Computed values

AuBe5-type HfNi5 was studied in r²SCAN, where its net magnetic moment equals 0.25 μB/atom. TiTaCd2 in P4/mmm was studied in GGA-PBEsol, where its net magnetic moment equals 0.21 μB/atom. Within HSE, stannite copper manganese tin sulfide in I-42m ((110) biaxial strain, ε = +0.5%) is found to have a net magnetic moment of 0.62 μB/atom. Experiment gives unstrained Cu2MnSnS4 (I-42m) a saturation moment per atom of 0.5875 μB (in a saturating field, 1.4 K, vibrating-sample magnetometry). MnPd2Cu in Fm-3m was studied in r²SCAN, where its net magnetic moment equals 1.16 μB/atom. Within rSCAN, MnSn2 in P4/mmm (remark: not the ground state) is found to have a net magnetic moment of 1.29 μB/atom. Within r2SCAN+SOC, D019 Fe3Ga is found to have a net magnetic moment of 1.79 μB/atom. Within r²SCAN, MnFeSn2 in Fm-3m is found to have a net magnetic moment of 1.64 μB/atom. VCo5 in Cmmm was studied in r²SCAN (remark: doubtful), where its net magnetic moment equals 1.07 μB/atom. Within GGA-PBEsol, VAu4 in I4/m (remark: not the ground state) is found to have a net magnetic moment of 0.35 μB/atom. Measurements on VAu4 (I4/m) find a saturation moment per atom of 0.2 μB (0 K, approximate value, ordered alloy). TiBrCl2 in P1 was studied in BEEF-vdW, where its net magnetic moment equals 0.25 μB/atom. CoPtF6 in R-3 ((10-10) biaxial strain, ε = +1.6%) was studied in r2SCAN+rVV10, where its net magnetic moment equals 0.38 μB/atom. Rb2MnCl4Br2 in I4/mmm (lattice parameters set to K2MnCl4Br2 values) was studied in HSE, where its net magnetic moment equals 0.33 μB/atom. Cu4MnSe4 in I-42m was studied in DFT-LDA, where its net magnetic moment equals 0.33 μB/atom. Within optB86b-vdW, rhombohedral LaFeO3 in R-3c (-2% uniaxial strain along [0001]) is found to have a net magnetic moment of 0.66 μB/atom. Measurements on unstrained LaFeO3 (orthorhombic perovskite, Pnma) find a saturation moment per atom of 0.0088 μB (single crystal, in a saturating field, weak ferromagnetic moment of canted antiferromagnet, bulk). Within GGA-PBEsol, Ni4SnSiO8 in F-43m (external pressure of 2 GPa) is found to have a net magnetic moment of 0.57 μB/atom. Sc2CoAg in P4/mmm (external pressure of 6 GPa) was studied in DFT-LDA, where its net magnetic moment equals 0.06 μB/atom.